First-principles data

B4C (space group No. 8), Ti substituting for B by the study of a defect (r²SCAN, against HSE06's band edges) -> E_f(defect) at EF = (EV + EC)/2 for the most favorable chemical potentials 4.32 eV
Nb3Mo7(31-2) surface (space group No. 12) by r2SCAN -> r2SCAN molecular adsorption energy of N2 -2.30 eV
FeCrTeO6 (space group No. 102), neutral vacancy on the Cr sublattice by r²SCAN+U -> change in net magnetic moment per vacancy 6 μ_B
Y3Ni19B10 (space group C2/m), interstitial Ne by r2SCAN -> Ne binding energy (one added atom) -4.21 eV, relaxation volume Ω_rel of an interstitial neon atom 10.0 Å³, change in the cell's net magnetic moment due to a single neon interstitial 0.00 μ_B
Ga2GeSe (space group P-4m2) by r²SCAN+rVV10 -> heat of formation -0.3 eV atom⁻¹
Sr7W4O19 (space group No. 12), interstitial Na by r²SCAN, against HSE06's band edges -> donor ionization energy ΔED from the conduction band edge 0.58 eV, depth of the deepest CTL from the closest band edge 0.58 eV
InAsSe3 (space group No. 36), interstitial O by the study of a defect (r²SCAN+rVV10, against HSE06's band edges) -> E_f(defect) at EF = (EV + EC)/2 for the most favorable chemical potentials 1.26 eV, ΔEf of the interstitial (EF at mid-gap, μ of the pure element) -0.79 eV
Sr2TeF2 (space group No. 139) by r2SCAN -> net magnetic moment μ 0.0 μB per atom
Ag2SiSe3 (space group No. 36) by r²SCAN+rVV10 -> net magnetic moment μ 0.0 μB per atom
Bi5TiNbWO15(711) surface (space group No. 5) by r2SCAN -> specific surface energy 0.8 J m⁻²
Pa15TiN16 (space group No. 229) by r2SCAN -> average volume per atom 15 Å³/atom
Pb27Ti2IrO33 (space group No. 1) by r²SCAN+rVV10 (remark: the magnetic order is undecided) -> largest site-resolved magnetic moment 0.41 μ_B, saturation magnetization 0.01 T, min(E_non-FM) − EFM 0.0 meV per magnetic atom
MgCdGe2P4 (space group No. 82), Cr substituting for Ge by the study of a defect in HSE06 (with r²SCAN's lattice and size correction) -> HSE06 defect acceptor level above the VBM 1.04 eV, deepest defect transition level measured from the nearer of the VBM and CBM (HSE06) 1.04 eV
La2SbTe3 (space group P-4m2), (001) surface by r²SCAN+rVV10 -> work function φ 5.0 eV
HfTi3N4 (space group R-3m), (01-15) surface by r2SCAN -> specific surface energy 1.9 J m⁻²
Sc3Zr2Si3 (space group No. 193) by r2SCAN -> net magnetic moment μ 0.0 μB per atom
Zr2Fe3Al (space group P63/mmc) by r2SCAN -> largest site-resolved magnetic moment 2.33 μ_B, saturation magnetization 0.00 T, magnitude of the spin polarization at the Fermi level 0.00 %, min(E_non-FM) − EFM -15 meV per magnetic atom
epsilon-Cu3Sn (space group No. 59) by r2SCAN -> rigidity modulus 46 GPa, E-modulus 122 GPa [lab value: shear modulus = 46.7 GPa (ultrasonic pulse-echo), Young's modulus = 108.3 GPa (293 K, static compression test)]
elpasolite Cs2NaGdBr6 by r2SCAN (remark: the magnetic order is undecided) -> net magnetic moment μ 0.7 μB per atom
La2MgGa6 (space group P-3m1) by r2SCAN -> net magnetic moment μ 0.0 μB per atom
La12Ni6Ag (space group No. 204), interstitial H by r2SCAN -> H binding energy (one added atom) 0.90 eV, relaxation volume Ω_rel of an interstitial hydrogen atom 3.0 Å³, change in the cell's net magnetic moment due to a single hydrogen interstitial 0.00 μ_B
Y2Se3 (space group No. 70) by r2SCAN -> average volume per atom 29 Å³/atom
HoCuS2(101) surface (space group No. 62) by r2SCAN -> specific surface energy 0.6 J m⁻²
Sn5Te6(131) surface (space group No. 12) by r²SCAN+rVV10 -> work function φ 4.7 eV
CsCd4As3 (space group P4/mmm) by a fit to the RPA's screening (on r²SCAN's bands) -> range-separation parameter 1.18 Å⁻¹
SrAg3As2 (space group No. 12) by r2SCAN -> average volume per atom 22 Å³/atom
Na2Te2O5 (space group C2/c), start: r²SCAN by GW (G₀W₀@r²SCAN) -> calculated E_gap 5.0 eV
Ga12Al3BiP16 (space group No. 217) by r²SCANh -> heat of formation -0.5 eV atom⁻¹
Hf5O2N5 (space group C2/m) by LDA -> net magnetic moment μ 0.0 μB per atom
Ag3SiTe4 (space group No. 121) by r²SCAN+rVV10 -> net magnetic moment μ 0.0 μB per atom
orthorhombic InVO4 by r2SCAN -> heat of formation -2.3 eV atom⁻¹
HgGa4As4Se (space group R3m) by HSE06+D3 -> calculated E_gap 1.1 eV